Simulation summary

SrBiO2Cl in Cmmm | r2SCAN+rVV10 | volume: 20.0 Å³/atom
MnMgP₂O₇ in C2, no. 5 | DFT (r2SCAN) | volume: 11.0 Å³/atom
CuZn2GaSe4 in P2221 | r2SCAN+rVV10 | volume: 22.0 Å³/atom
Li2AlBO4 in Pmn21 | DFT (r2SCAN) | volume: 8.5 Å³/atom [measured: Li2AlBO4 (P21/c): volume 10.18 Å³/atom (293 K, diffraction)]